[vdW-DF-cx] pyrochlore Yb2Ti2O7: spin contribution to the Yb magnetic moment = 0.77 μ_B [experimental value: ordered moment = 0.87 μB (for Yb, neutron powder diffraction)]
[r²SCAN+D4] K6Yb3P5S20 (C2/c, No. 15): spin contribution to the Yb magnetic moment = 0.75 μ_B